Calculated properties

ZrO2 (Pca21), N at the O position (N_O) (3-fold site), 6.25% N | r2SCAN meta-GGA | calculated widest band gap in the vicinity of the Fermi level 2.162 eV | calculated electronic gap between occupied and empty levels 1.688 eV; vs experimental value: undoped ZrO2 (monoclinic, P21/c): band gap 5.83 eV (direct)
Sc2GeSb2Se7 (P-3m1) | DFT (PBE) | calculated widest band gap in the vicinity of the Fermi level 0.403 eV | calculated electronic gap between occupied and empty levels 0.403 eV
wurtzite ZnO (P63mc), N substituting for O, 12.5% N | HSE03 | calculated widest band gap in the vicinity of the Fermi level 1.093 eV | calculated electronic gap between occupied and empty levels 0.000 eV | highest spin magnetic moment among all atomic sites 0.470 Bohr magnetons; vs experimental value: undoped ZnO (P63mc): band gap 3.4 eV
ScAlGa6O12 (P1) | HSE06 hybrid DFT | calculated widest band gap in the vicinity of the Fermi level 4.256 eV | calculated electronic gap between occupied and empty levels 4.256 eV
3R-ZnIn2S4, Sb at the S position (Sb_S) (next to 3 In), 6.25% Sb | HSE06 hybrid DFT (remark: doubtful: a missing or small moment may come from starting with too little spin, or none) | calculated widest band gap in the vicinity of the Fermi level 1.335 eV | calculated electronic gap between occupied and empty levels 0.000 eV | total spin magnetic moment of the cell 0.000 Bohr magnetons | highest spin magnetic moment among all atomic sites 0.000 Bohr magnetons; vs experimental value: undoped ZnIn2S4 (R3m): band gap 2.86 eV (300 K, direct, allowed, optical)
YPtBi (F-43m), Sb substituting for Bi, 1 in 8 | B3LYP | calculated widest band gap in the vicinity of the Fermi level 0.490 eV | calculated electronic gap between occupied and empty levels 0.490 eV
Ga5InN6 (R3) | WC | calculated widest band gap in the vicinity of the Fermi level 1.389 eV | calculated electronic gap between occupied and empty levels 1.389 eV
Ba3Mn2O8 (R-3m) | r2SCAN meta-GGA | calculated widest band gap in the vicinity of the Fermi level 1.630 eV | calculated electronic gap between occupied and empty levels 1.630 eV
MgCdZnTe3 (P3m1) | HSE06@PBE | calculated widest band gap in the vicinity of the Fermi level 1.686 eV | calculated electronic gap between occupied and empty levels 1.686 eV
ordered In0.25Ga0.75Se0.75S0.25 (P3m1), neutral interstitial S (S_i), 32-atom cell | PBE+D3(BJ) | calculated widest band gap in the vicinity of the Fermi level 0.560 eV | calculated electronic gap between occupied and empty levels 0.560 eV
AlB3N4 (Pm) | rev-vdW-DF2 | calculated widest band gap in the vicinity of the Fermi level 2.745 eV | calculated electronic gap between occupied and empty levels 2.745 eV
Ga6PAs2Sb3 (Pm) | mBJ | calculated widest band gap in the vicinity of the Fermi level 0.329 eV | calculated electronic gap between occupied and empty levels 0.329 eV
In3GaN4 (P3m1) | HSE06 hybrid DFT | calculated widest band gap in the vicinity of the Fermi level 0.839 eV | calculated electronic gap between occupied and empty levels 0.839 eV
LuAl3O6 (R3), neutral Al-site vacancy (V_Al) (site 2 of 3), 40-atom cell | DFT (PBE) | calculated widest band gap in the vicinity of the Fermi level 4.671 eV | calculated electronic gap between occupied and empty levels 0.000 eV
Bi3SbSe2Te4 (Cm) | DFT (PBEsol) | calculated widest band gap in the vicinity of the Fermi level 0.240 eV | calculated electronic gap between occupied and empty levels 0.240 eV
Cu3In2AlO6 (C2/m), neutral O-site vacancy (V_O) (next to 2 Al, 1 Cu and 1 In), 36-atom cell | PBE+D3 | calculated widest band gap in the vicinity of the Fermi level 1.125 eV | calculated electronic gap between occupied and empty levels 1.125 eV
2H-SiC | HSE06+D3(BJ)-ATM | calculated widest band gap in the vicinity of the Fermi level 3.221 eV | calculated electronic gap between occupied and empty levels 3.221 eV; vs experimental value: band gap 3.3 eV (2H, 298 K, indirect, approximate)
CaCl2 (Fm-3m), neutral O interstitial, 24-atom cell | r2SCAN meta-GGA | calculated widest band gap in the vicinity of the Fermi level 4.701 eV | calculated electronic gap between occupied and empty levels 4.701 eV; vs experimental value: undoped CaCl2 (Pnnm): band gap 10.5 eV (single crystal, XPS and quantum yield)
ordered InP0.75As0.25 (I-42m), Te at the P position (Te_P) (site 1 of 2), 1 in 12 | r2SCAN meta-GGA | calculated widest band gap in the vicinity of the Fermi level 0.645 eV | calculated electronic gap between occupied and empty levels 0.000 eV
ordered Sc0.25Ga0.25Al0.5N (Pm), Zr at the Sc position (Zr_Sc), under +3% of biaxial strain in the (010) plane ({11-20} on the underlying hexagonal axes), 1 in 4 | HSE06 hybrid DFT | calculated widest band gap in the vicinity of the Fermi level 2.800 eV | calculated electronic gap between occupied and empty levels 0.363 eV | total spin magnetic moment of the cell 1 Bohr magnetons | highest spin magnetic moment among all atomic sites 0.174 Bohr magnetons
InPS4 (C2), As at the S position (As_S) (site 1 of 2), under +0.75% of biaxial strain in the (100) plane, 25% As | DFT (PBEsol) | calculated widest band gap in the vicinity of the Fermi level 0.648 eV | calculated electronic gap between occupied and empty levels 0.000 eV; vs experimental value: undoped InPS4 (I-4): band gap 3.44 eV
double perovskite Cs2NaScCl6 | DFT (PBEsol) | calculated widest band gap in the vicinity of the Fermi level 3.953 eV | calculated electronic gap between occupied and empty levels 3.953 eV
Na3BN2 (P21/c), neutral interstitial B (B_i), 24-atom cell | PBE+D3(BJ) | calculated widest band gap in the vicinity of the Fermi level 1.234 eV | calculated electronic gap between occupied and empty levels 0.435 eV
zinc-blende ZnSe (F-43m) | HSE06@PBE | calculated widest band gap in the vicinity of the Fermi level 2.385 eV | calculated electronic gap between occupied and empty levels 2.385 eV; vs experimental value: band gap 2.82 eV (zincblende, direct)